Na2MnSnS4 in #82, in the unit cell of Na2MnSnSe4 by PBEsol+DMFT => calculated E_gap 1.83 eV [measured: unstrained NaSn0.5Mn0.5S2 (alloy, trigonal, R-3m): band gap 0.7 eV]
CdZnSSe in R3m, -3% uniaxial strain along [0001] by DFT-PBEsol => calculated E_gap 0.66 eV [measured: Cd0.5Zn0.5S0.5Se0.5 (wurtzite, P63mc): band gap 2.45 eV (film, 300 K, optical transmission)]
Al2SSe2 in #12 by r2SCANh => calculated E_gap 2.93 eV
Ti2Sn in #139, +2.4% [001]/[100] shear strain by rev-vdW-DF2 => calculated E_gap 0.00 eV